Calculated properties

compound  space group  method  remark  cell volume per atom [Å^3/atom]  experiment
In3NbN4  Pm-3m, #221  PET-OMAD-S (machine-learned potential)  -  12  -
Ti2VCN2  P3m1  GGA-PBEsol  -  9  -
PbFCl-type PrOCl  -  GGA-PBE  -  19  volume 18.63 Å³/atom (diffraction)
GaSb  P4/nmm, #129  r2SCAN+SOC  doubtful: it relaxed to a cell whose proportions differ from the given one's by over 8%  27  -
SnTiSi2S8  P-42m, #111  PBE+D3(BJ)  -  22  -
Ga3Se2S  Cm, #8  PET-MAD-S 1.6+D3(BJ) (machine-learned potential)  -  23  -
Mo3ReS5TeSe2  Pm  rev-vdW-DF2  -  19  -
Sn3SiC4  P-43m, #215  GGA-PBE  -  15  -
CoNiSi4  R-3m, #166  MACE-MPA-0 (machine-learned potential)  -  13  -
Zr2Y2O7 pyrochlore  -  GGA-PBE  -  13  -
CSi3  P3m1, #156  GGA-PBE  -  15  -
AgRbCsSbI6  P4mm, #99  LAK  -  46  -
ZnMgO2  P4/mmm, #123  LDA  -  9  -
phi-In2Ag  I4/mcm, #140  r²SCAN  -  22  volume 22.17 Å³/atom (diffraction)
zinc blende ZnS  F-43m, #216  Stillinger-Weber (force field)  -  20  volume 19.78 Å³/atom (diffraction)
Ba2FeNbO6  Pmm2  TPSS  not the ground state  14  -
MoB4  Immm  GGA-PBEsol  -  8  -
ZnGeCl6  C2, #5  r2SCAN+D3(BJ)  -  23  -
PdCo6  C2/m, #12  MEAM (force field)  -  12  -
bulk Janus 3R-MoSSe  -  PBE+D3(BJ)  -  18  -
KCsBr2  P-3m1, #164  PET-OMat-S (machine-learned potential)  -  44  -
Co6MgSi4Ge2  P3m1, #156  r²SCAN  -  12  -
HgCaCs2F6  Fm-3m, #225  WC  -  19  -
Fe2S3  R-3c, #167  PET-MAD-S 1.6 (machine-learned potential)  -  14  -